Simulation summary

BaSr3Ca4Sb4 in Amm2
functional: DFT (r2SCAN)
average volume per atom: 35.5 Å³ per atom

AgCl in P6_3mc
functional: DFT (PBEsol)
average volume per atom: 25.5 Å³ per atom
measured: AgCl (Fm-3m): volume = 21.33 Å³/atom (diffraction)

Zn5S2SeTe2 in R3m, +0.5% uniaxial strain along [1-100]
functional: DFT (PBEsol)
average volume per atom: 23.3 Å³ per atom

NbMo in Amm2
functional: r2SCAN+rVV10+SOC
average volume per atom: 16.5 Å³ per atom